r2SCAN meta-GGA run on NaTlCd2O4 (No. 139) finished: nearest neighbours (Tl–O) = 2.21 Å, nearest neighbours (Cd–O) = 2.33 Å, nearest neighbours (Na–O) = 2.37 Å
GW (G0W0@r²SCAN) run on α-NaFeO2-type KBiS2 finished: theoretical least direct gap = 2.69 eV, quasiparticle weight at valence top = 0.75, quasiparticle weight at conduction bottom = 0.80, theoretical band gap with spin-orbit coupling = 1.78 eV, theoretical least direct gap with spin-orbit coupling = 2.11 eV [measured: band gap 1.55 eV (powder, diffuse reflectance); KBiS2 (alloy, Fm-3m): band gap 1.23 eV (diffuse reflectance)]
r²SCAN+U run on SrCoPaO5 (No. 15) finished: energy above hull = 124 meV/atom, density = 6.07 g/cm³, formation energy with spin-orbit coupling = -2.922 eV/atom
r2SCAN meta-GGA run on Zr5Ti7O24 (No. 3) finished: mean Bader charge (Zr) = 2.70 e, mean Bader charge (Ti) = 2.36 e, mean Bader charge (O) = -1.25 e
r2SCAN meta-GGA run on ScTaPd6 (P4/mmm) finished: formation energy = -0.7 eV per atom
r2SCAN meta-GGA run on Ca2IrPtZn (No. 44) finished: volume = 20 Å³ per atom
r2SCAN meta-GGA run on CsKNbF6 (No. 163) finished: distance to the next valence band of its spin = 0.00 eV
HSE06 hybrid DFT run on NaUTiO5 (C2/c) finished: theoretical least direct gap = 3.86 eV
r2SCAN meta-GGA run on ZrTe (No. 187) finished: resistivity times mean free path along worst axis = 175 ×10⁻¹⁶ Ω m²
r2SCAN meta-GGA run on ErPdSn (No. 62) finished: electrons per atom (filled shells, Sn 5p) = 3.0, band centre from the Fermi level (filled shells, Sn 5p) = -2.75 eV
r²SCAN+rVV10 run on C28H22Cl2N2 (P-1) finished: theoretical least direct gap = 1.67 eV
r2SCAN meta-GGA run on NaCa3IrO6 (R-3c) finished: electrons per atom (filled shells, Ir 5d) = 6.4, band centre from the valence band top (filled shells, Ir 5d) = -4.62 eV, electrons per atom (filled shells, O 2p) = 5.2, band centre from the valence band top (filled shells, O 2p) = -3.31 eV
HSE06 hybrid DFT run on PbGaTeO6 (No. 163) finished: theoretical band gap = 0.0 eV
r2SCAN meta-GGA run on Sc4IrAl12 (No. 229) finished: states at the Fermi level per eV per atom of its element (Sc 3d) = 0.51, states at the Fermi level per eV per atom of its element (Ir 5d) = 0.19, states at the Fermi level per eV per atom of its element (Al 3p) = 0.17
r2SCAN meta-GGA run on BaPtGa (No. 198) finished: field gradient Vzz (Ba) = -1.83 ×10²¹ V/m², field gradient's asymmetry (Ba) = 0.00, quadrupole coupling size (Ba) = 10.4 MHz, highest NQR line (Ba) = 5.22 MHz, field gradient Vzz (Ga) = 12.1 ×10²¹ V/m², field gradient's asymmetry (Ga) = 0.00
r2SCAN meta-GGA run on Ti4GeSiN2 (No. 187) finished: bulk modulus = 186 GPa
r²SCAN+rVV10 run on CsAcSiSe4 (No. 11) finished: formation energy = -1.6 eV per atom
r²SCAN+rVV10 run on Li4BeI6 (Cc) finished: electrons per atom (filled shells, I 5p) = 5.5, band centre from the valence band top (filled shells, I 5p) = -1.36 eV
r2SCAN meta-GGA run on LiTl3Zr3S8 (No. 166) finished: mean Bader charge (Li) = 0.90 e, mean Bader charge (Tl) = 0.66 e, mean Bader charge (Zr) = 2.19 e, mean Bader charge (S) = -1.18 e
HSE06 hybrid DFT run on BaSnOTe (Pnma) finished: theoretical band gap = 1.5 eV
r2SCAN meta-GGA run on CaLaGaAl (No. 216) finished: interband ε2 (0.5 eV) = 8.0, interband ε2 (0.75 eV) = 14, interband ε2 (1 eV) = 17, interband ε2 (1.25 eV) = 19, interband ε2 (1.5 eV) = 26, interband ε2 (2 eV) = 33
r2SCAN meta-GGA run on MgCoSi (No. 62) finished: states at the Fermi level = 0.53 per eV per atom
r2SCAN meta-GGA run on LaGa(PO4)2 (P-3) finished: distance to the next conduction band = 0.01 eV, hole mass = 2.4 m_e, hole density of states mass = 4.4 m_e, effective density of valence states at 300 K = 2.3e+20 per cm³, distance to the next valence band = 0.00 eV
r²SCAN+rVV10 run on K2SrNpSe4 (P2/m) finished: mean Bader charge (K) = 0.80 e, mean Bader charge (Sr) = 1.49 e, mean Bader charge (Np) = 1.94 e, mean Bader charge (Se) = -1.26 e
r2SCAN meta-GGA run on Ta4Mn3Fe (No. 47) finished: colour CIELAB (L*) = 81, colour CIELAB (a*) = -1, colour CIELAB (b*) = -1, colour CIELAB (C*) = 1
r2SCAN meta-GGA run on Ca2Rh4Ge3Sb (No. 115) finished: field gradient Vzz (Ca) = 0.82 ×10²¹ V/m², field gradient's asymmetry (Ca) = 0.18, quadrupole coupling size (Ca) = 0.805 MHz, highest NQR line (Ca) = 0.172 MHz, field gradient Vzz (Sb) = -17.3 ×10²¹ V/m², field gradient's asymmetry (Sb) = 0.00
r²SCAN+U run on CrMoF6 (No. 148) finished: electron mass (in the ab plane) = 2.0 m_e, electron mass (along c) = 1.8 m_e
r2SCAN meta-GGA run on Ba3Lu2O7 (I4/mmm) finished: mean Bader basin volume (Ba) = 24.3 Å³, mean Bader basin volume (Lu) = 10.8 Å³, mean Bader basin volume (O) = 15.1 Å³
r2SCAN meta-GGA run on Y6Au2Zn (Immm) finished: interband ε2 (3 eV) = 8.0, interband ε2 (5 eV) = 5.2
r²SCAN+rVV10 run on C3H10ClN3S (No. 2) finished: energy above hull = 106 meV/atom, cohesive energy = 3.93 eV/atom, density = 1.49 g/cm³
r2SCAN meta-GGA run on MgIn5 (No. 123) finished: states at the Fermi level per eV per atom of its element (In 5s) = 0.13, states at the Fermi level per eV per atom of its element (In 5p) = 0.31
r2SCAN meta-GGA run on Ca2ZrTaN4 (No. 10) finished: colour CIELAB (L*) = 47, colour CIELAB (a*) = -3, colour CIELAB (b*) = -20, colour CIELAB (C*) = 20